DFT results

* orthorhombic WMoSTe$_3$ (Pmc2$_1$), biaxially strained by +1% in the (001) plane: rev-vdW-DF2 V/N 24 A^3/atom
* monoclinic InGa$_7$PAs$_7$ (Cm), biaxially strained by +1% in the (001) plane: PBE V/N 24 A^3/atom
* hexagonal GdNi$_2$Ga$_2$Al (P6/mmm): PBE+U V/N 16 A^3/atom
* Na5H7Se4O18 (P-1): PET-OMat-S+D3(BJ) (machine-learned potential) V/N 12 A^3/atom [lab value: volume = 11.94 Å³/atom (diffraction)]
* α-BaSnP$_2$O$_8$, +0.8% axial strain in the [001] direction: PBE V/N 15 A^3/atom [lab value: unstrained BaSnP2O8 (C2/m): volume = 14.13 Å³/atom (293 K, diffraction)]
* NbW (Cmmm): SCAN V/N 17 A^3/atom
* Cd2SeTe (P-4m2), -2.4% biaxial strain in the (001) plane: PBE+D3(BJ) V/N 31 A^3/atom
* CaZnO2 (R3m), R3m order with 38% unlike pairs: r2SCAN+D3(BJ)-ATM V/N 11 A^3/atom
* monoclinic Ni$_3$Sn$_2$Bi$_2$ (Cm), +1% axial strain in the [100] direction: PET-OMat-S (machine-learned potential) V/N 20 A^3/atom
* rhombohedral PbSiCTe (R3m), P = 1 GPa: rVV10 V/N 26 A^3/atom
* Ge2CO6 (C222): PBE V/N 13 A^3/atom
* orthorhombic MoCo$_3$Si$_8$ (Cmmm): SevenNet-0 (machine-learned potential) (remark: doubtful: it relaxed to a cell whose proportions differ from the given one's by over 8%) V/N 14 A^3/atom
* tetragonal Sr$_2$GaNbO$_6$ (P4/mmm): PW91 V/N 13 A^3/atom
* rhombohedral Ti$_2$N (R$\bar{3}$m): PBEsol V/N 12 A^3/atom [lab value: Ti2N (I41/amd): volume = 12.58 Å³/atom (diffraction)]
* monoclinic SnGeSi$_4$N$_8$ (Pm), biaxially strained by -1% in the (001) plane: PBE V/N 12 A^3/atom
* fluorite-type NiSi$_2$, biaxially strained by -1% in the (001) plane: PET-MAD-S 1.6 (machine-learned potential) V/N 13 A^3/atom [lab value: unstrained NiSi2 (Fm-3m): volume = 13.17 Å³/atom (diffraction)]
* tetragonal FeSe (P4/nmm): rev-vdW-DF2 (remark: doubtful) V/N 18 A^3/atom [lab value: volume = 19.66 Å³/atom (295 K, diffraction)]
* tetragonal perovskite BaTiO$_3$, +1.2% axial strain in the [001] direction: SevenNet-0+D3(BJ) (machine-learned potential) V/N 13 A^3/atom [lab value: unstrained BaTiO3 (P4mm): volume = 12.86 Å³/atom (diffraction)]
* tetragonal InGa$_5$Sc$_2$N$_8$ (P$\bar{4}$2m), +2% axial strain in the [001] direction: GFN1-xTB (tight binding) V/N 12 A^3/atom
* Ag2CuBr3 (P-3m1): PBE+D3(BJ) V/N 22 A^3/atom
* trigonal GeSc$_4$Te$_7$ (P$\bar{3}$m1): rev-vdW-DF2 V/N 29 A^3/atom
* In3GaSe4 (I422): PET-OMAD-S (machine-learned potential) V/N 25 A^3/atom
* tetragonal MgN$_2$ (I4/mmm): rev-vdW-DF2 V/N 10 A^3/atom
* rhombohedral AlV$_3$O$_6$ (R3), +2.4% axial strain in the [0001] direction: PBE V/N 10 A^3/atom
* Ge3Si3N8 (C2): PET-MAD-S 1.6 (machine-learned potential) V/N 10 A^3/atom
* tetragonal K$_2$PdF$_4$ (I4/mmm), biaxially strained by -2% in the (001) plane: PET-OMat-S (machine-learned potential) V/N 17 A^3/atom
* delafossite AgInO2 (R-3m): LDA V/N 14 A^3/atom [lab value: volume = 14.63 Å³/atom (diffraction)]
* rhombohedral Ge$_9$Sn (R3m): GFN1-xTB (tight binding) V/N 25 A^3/atom
* rhombohedral Mg$_2$Cd$_2$Zn$_3$O$_7$ (R3m), biaxially strained by -2.4% in the (0001) plane: SevenNet-0 (machine-learned potential) V/N 13 A^3/atom
* monoclinic HoEr$_2$CoGe$_3$ (C2/m): PBE V/N 20 A^3/atom
* orthorhombic Ga$_2$PAs (Cmm2), -3% axial strain in the [100] direction: GFN1-xTB (tight binding) V/N 23 A^3/atom
* MgGa2O4 (R3m): MACE-MPA-0+D3(BJ) (machine-learned potential) V/N 10 A^3/atom